First-principles data

Q: What does PBE0 give for CsYTe3O8 in R-3?
A: The calculated minimum direct band gap is 5.52 eV.

Q: What does r2SCANh give for SrZrO3 in Pnma?
A: The calculated minimum direct band gap is 5.18 eV.

Task: estimate the r2SCANh result for DyNiSb in F-43m (on the r2SCAN structure) (remark: 4f levels left out).
Answer: calculated minimum direct band gap 1.66 eV

Q: What does r2SCAN0 give for Bi2 Ca1 Mg2 in P3̄m1?
A: The calculated minimum direct band gap is 2.05 eV.

Q: What does revPBE give for zircon-type NdVO₄ (remark: 4f levels left out)?
A: The calculated minimum direct band gap is 2.96 eV.
Experiment gives it an optical gap of 3.72 eV (zircon, single crystal, 298 K, UV-vis absorption).

Task: estimate the HSE06+D3 result for ErFeO₃ orthoferrite (remark: 4f levels left out).
Answer: calculated minimum direct band gap 3.64 eV
Measurements on ErFeO3 (Pnma) find a band gap of 2.1 eV (nanostructure).

Task: estimate the rev-vdW-DF2 result for braunite Mn₇SiO₁₂.
Answer: calculated minimum direct band gap 0.16 eV

Task: estimate the r2SCANh result for Pb3Bi(PO4)3 in Cc.
Answer: calculated minimum direct band gap 5.10 eV

Q: What does revPBE+D3 give for D-type Er₂S₃ (remark: 4f levels left out)?
A: The calculated minimum direct band gap is 1.41 eV.
When Er2S3 (P21/m) is measured, the band gap is 2.58 eV (monoclinic, single crystal).

Q: What does vdW-DF2 give for Cs5 P5 Se12 in P4̄?
A: The calculated minimum direct band gap is 0.97 eV.
Measurements on Cs5 P5 Se12 (P-4) find an optical gap of 2.17 eV (approximate, absorption edge).

Task: estimate the r2SCAN+D3 result for H3 O6 Rb1 Se2 in P2₁2₁2₁.
Answer: calculated minimum direct band gap 4.65 eV
In the lab, H3 O6 Rb1 Se2 (P212121) shows an optical gap of 4.84 eV (single crystal, 293 K, optical absorption edge).

Q: What does DFT-HSE06 give for pyrochlore Y₂Ti₂O₇ in Fd3̄m (r2SCAN-optimized structure)?
A: The calculated minimum direct band gap is 4.51 eV.

Q: What does DFT-HSE06 give for Cs1 Cu2 I3 in Cmcm (after r2SCAN+rVV10 structural relaxation)?
A: The calculated minimum direct band gap is 3.24 eV.

Q: What does QSGW give for Na1 Sb1 in P2₁/c (after r2SCAN+rVV10 structural relaxation)?
A: The calculated minimum direct band gap is 1.49 eV.
In experiments on Na1 Sb1 (P21/c), the band gap is 0.8 eV (monoclinic, approximate).

Q: What does optB86b-vdW give for Al2 Mg3 O12 Si3 in Ia3̄d?
A: The calculated minimum direct band gap is 5.21 eV.
In the lab, it shows a band gap of 8.7 eV (pyrope, 300 K, normal-incidence specular reflectance).

Task: estimate the G0W0@HSE06 result for KSb5S8 in Pc (on the r2SCAN+rVV10 structure).
Answer: calculated minimum direct band gap 2.53 eV
In experiments on KSb5S8 (Pc), the optical gap is 1.82 eV (crystalline).

Q: What does B3LYP give for Ge1 In2 Na2 S6 in Cc (after r2SCAN+rVV10 structural relaxation)?
A: The calculated minimum direct band gap is 3.66 eV.
Experimentally, it has a band gap of 3.17 eV (powder, 298 K, UV-vis diffuse reflectance).

Q: What does SCAN give for MoBr3 in Pmmn?
A: The calculated minimum direct band gap is 2.04 eV.

Q: What does B3LYP give for rhombohedral perovskite CsGeCl₃ (remark: it relaxed far from the starting structure)?
A: The calculated minimum direct band gap is 4.02 eV.

Q: What does HSEsol give for 3C-SiC in F4̄3m?
A: The calculated minimum direct band gap is 5.69 eV.
In experiments on it, the smallest direct gap is 6.0 eV (cubic, 300 K).

Task: estimate the vdW-DF2 result for O12 Rb2 Se4 Zn3 in P2₁/c.
Answer: calculated minimum direct band gap 3.86 eV

Q: What does AM05 give for Sr2PbO4-type Cd₂SnO₄?
A: The calculated minimum direct band gap is 0.57 eV.

Task: estimate the LAK result for Cl5 Pb2 Rb1 in P2₁/c (after r2SCAN+rVV10 structural relaxation).
Answer: calculated minimum direct band gap 4.43 eV
As measured, Cl5 Pb2 Rb1 (P21/c) has a band gap of 4.83 eV (monoclinic).

Task: estimate the rev-vdW-DF2 result for Sr-åkermanite (Sr2MgSi2O7) in P-421m.
Answer: calculated minimum direct band gap 4.79 eV

Task: estimate the PBE0 result for orthorhombic ZnSb in Pbca (on the r2SCAN structure).
Answer: calculated minimum direct band gap 1.44 eV

Q: What does B3LYP give for Ca(OH)2 in P-3m1?
A: The calculated minimum direct band gap is 6.07 eV.

Q: What does HSE06 with spin-orbit coupling give for Ag1 Bi1 P2 S6 in P1̄ (after r2SCAN+rVV10 structural relaxation)?
A: The calculated minimum direct band gap is 1.78 eV.
As measured, Ag1 Bi1 P2 S6 (P-1) has a band gap of 1.7 eV (powder, 295 K, diffuse reflectance).

Q: What does HISS give for Ag7 P3 Pb1 S12 in P2₁/c (r2SCAN-optimized structure)?
A: The calculated minimum direct band gap is 3.05 eV.

Q: What does DD-RSH-CAM give for wurtzite BeO in P6₃mc (r2SCAN-optimized structure)?
A: The calculated minimum direct band gap is 11.71 eV.
In experiments on it, the band gap is 10.5 eV (300 K, average over anisotropy).

Task: estimate the DD-RSH-CAM result for K1 P3 Si2 in C2/c (r2SCAN-optimized structure).
Answer: calculated minimum direct band gap 2.00 eV

Task: estimate the B3LYP result for Na1 O4 V2 in C2/c.
Answer: calculated minimum direct band gap 1.70 eV

Task: estimate the G0W0@r2SCAN, plus r2SCAN's shift by spin-orbit coupling result for In6S7 in P21/m (on the r2SCAN structure).
Answer: calculated minimum direct band gap 1.07 eV
In the lab, it shows a band gap of 0.64 eV (single crystal, electrical conductivity and Hall coefficient against temperature).